Computed values

C₁₈H₁₂N₄ (P1̄, no. 2), +1.5% biaxial strain in the (001) plane by HSE06+D3 => calculated direct band gap 2.404 eV
TiO₂ (P6₃/mmc, no. 194) by GFN1-xTB (tight binding) => calculated direct band gap 3.170 eV; vs measured: TiO2 (anatase, I41/amd): smallest direct gap = 3.5 eV
Pb2HfSnO6 (P4/mmm) by DD-r2SCANH => calculated direct band gap 4.024 eV, median optical transition energy 7.832 eV
Ge2SeTe (Cm), -1.5% biaxial strain in the (001) plane by r2SCAN meta-GGA => calculated direct band gap 0.762 eV
Nb9AsO25 (P4/n), +3% uniaxial strain along [110], other dimensions held by HSE06 hybrid DFT => calculated direct band gap 3.804 eV, harmonic mean of the directional hole effective masses 3.464 m₀, strain energy per atom 10.44 meV/atom, applied uniaxial stress (σ > 0 for tension) 7.712 GPa
AgI₃ (R3̄m, no. 166) by CAM-B3LYP => calculated direct band gap 3.471 eV
Te (C2/c, no. 15) by rev-vdW-DF2 => calculated direct band gap 0.272 eV; vs measured: Te (P3121): band gap = 0.34 eV (at 10 K, by optical absorption, on a single crystal)
Cs₂Ag₃I₂Br₃ (C2/m, no. 12) by DFT (PBEsol) (remark: doubtful: it relaxed to a cell whose proportions differ from the given one's by over 8%) => calculated direct band gap 2.177 eV
CaAgSb (Pnma, no. 62) by ωB97X => calculated direct band gap 4.750 eV, median optical transition energy 7.419 eV
MnAlB (C2/m, no. 12) by HISS => calculated direct band gap 1.418 eV
MgCdZn₄O₆ (P3, no. 143), +3% biaxial strain in the (0001) plane by GW (G₀W₀@r2SCAN) => calculated direct band gap 2.495 eV
Ag2CuPO4 (P1), +0.8% uniaxial strain along [001] by ωB97X => calculated direct band gap 7.215 eV